{"compound": "PdAuNi2Sn8", "space_group": "I4/mmm", "method": "AM05", "V/N [A^3/atom]": 21.6}
{"compound": "BaPb₃Se₄", "space_group": "#65", "method": "HSE06 hybrid DFT", "V/N [A^3/atom]": 31.1}
{"compound": "Ba₂Sr₄ZrO₈", "space_group": "#139", "method": "r2SCAN meta-GGA", "V/N [A^3/atom]": 18.7}
{"compound": "BaRhIrGa₂", "space_group": "#119", "method": "r2SCAN meta-GGA", "V/N [A^3/atom]": 20.6}
{"compound": "FeTaF6", "space_group": "Fm-3m", "method": "r2SCAN+rVV10", "V/N [A^3/atom]": 16.0}
{"compound": "CMo₂", "space_group": "#164", "system": "(101̄0) in-plane biaxial strain of -1.5%", "method": "DFT (PBEsol)", "V/N [A^3/atom]": 12.0}
{"compound": "NbGa", "space_group": "Cmcm", "system": "-0.5% biaxial strain in the (010) plane", "method": "DFT (PBEsol)", "V/N [A^3/atom]": 16.1}
{"compound": "VW₂S₄", "space_group": "#12", "method": "DFT (PBEsol)", "V/N [A^3/atom]": 15.1}
{"compound": "gamma′-Ni₃Ga", "method": "OFR2", "V/N [A^3/atom]": 11.0}
{"compound": "MgCd₂ZnSe₄", "space_group": "#38", "method": "PET-OMat-S (machine-learned potential)", "V/N [A^3/atom]": 27.5}
{"compound": "Mo₂CP", "space_group": "#194", "method": "DFT-LDA", "V/N [A^3/atom]": 12.1}
{"compound": "TaPt2", "space_group": "I4/mmm", "method": "DFT-LDA", "V/N [A^3/atom]": 15.6, "expt.": "TaPt2 (Cmcm): volume = 15.90 Å³/atom (diffraction)"}
{"compound": "Y6AlGaC2", "space_group": "Fm-3m", "method": "MS-B86bl", "V/N [A^3/atom]": 23.4}
{"compound": "In₃AlN₃P", "space_group": "#156", "method": "HISS", "V/N [A^3/atom]": 16.1}
{"compound": "MgSnO₃", "space_group": "#63", "method": "r2SCAN meta-GGA", "V/N [A^3/atom]": 10.8}
{"compound": "HfPt₂Au", "space_group": "#139", "system": "(001) in-plane biaxial strain of +1%", "method": "HSE06 hybrid DFT", "V/N [A^3/atom]": 16.8}
{"compound": "HfRu₄Zn₂Ge", "space_group": "#123", "method": "r2SCAN meta-GGA", "V/N [A^3/atom]": 14.2}
{"compound": "Cu₂In₄SbPS₄", "space_group": "#21", "method": "PET-OMat-S (machine-learned potential)", "V/N [A^3/atom]": 24.7}
{"compound": "Ac₄Se₃STe₂", "space_group": "#8", "system": "uniaxial strain ε = +0.5% along [010]", "method": "r2SCAN meta-GGA", "V/N [A^3/atom]": 35.6}
{"compound": "Zn₂ZrO₄", "space_group": "#74", "method": "r2SCAN+rVV10", "V/N [A^3/atom]": 11.7}
{"compound": "BaSrTiS₄", "space_group": "#11", "method": "MACE-MPA-0 (machine-learned potential)", "V/N [A^3/atom]": 28.2}
{"compound": "CuGa₂AsS₂", "space_group": "#119", "method": "r2SCAN meta-GGA", "V/N [A^3/atom]": 20.0}
{"compound": "In₃AlAs₂Sb₂", "space_group": "#156", "system": "uniaxial strain ε = +2% along [0001]", "method": "PET-OMAD-S (machine-learned potential)", "V/N [A^3/atom]": 30.1}
{"compound": "VMo₃Ga₂C₂", "space_group": "#156", "method": "r2SCAN+SOC", "V/N [A^3/atom]": 12.8}
{"compound": "Ba₂Cu₃AgO₄", "space_group": "#12", "method": "r2SCAN meta-GGA", "V/N [A^3/atom]": 17.0}
{"compound": "BeMgSe₂", "space_group": "#5", "method": "DFT-LDA", "V/N [A^3/atom]": 20.6}
{"compound": "KHI₂", "space_group": "#140", "method": "SevenNet-0 (machine-learned potential)", "V/N [A^3/atom]": 38.9}
{"compound": "Cs4BeAs2", "space_group": "R-3m", "method": "PET-OMat-S (machine-learned potential)", "V/N [A^3/atom]": 44.5}
{"compound": "AsP₃", "space_group": "#146", "method": "r2SCAN meta-GGA", "V/N [A^3/atom]": 20.7}
{"compound": "Al3Ni2", "space_group": "Immm", "method": "DFT (PBEsol)", "V/N [A^3/atom]": 13.0}
{"compound": "InHgBi₂P₂", "space_group": "#6", "method": "HSE06 hybrid DFT", "V/N [A^3/atom]": 25.7}
{"compound": "Sr₆Pb₂SO", "space_group": "#225", "method": "MACE-MPA-0+D3(BJ) (machine-learned potential)", "V/N [A^3/atom]": 30.4}